First-principles data

According to PET-MAD-S 1.6 (machine-learned potential), orthorhombic AgCNS [Pnnm] has a mean atomic volume of 20.3 Å³ per atom. Experiment gives it a volume of 20.16 Å³/atom (diffraction). At the GW (G₀W₀@r²SCAN) level, TlVF8 [Amm2] (+2% uniaxial strain along [001], other dimensions held) shows a calculated bandgap of 4.01 eV.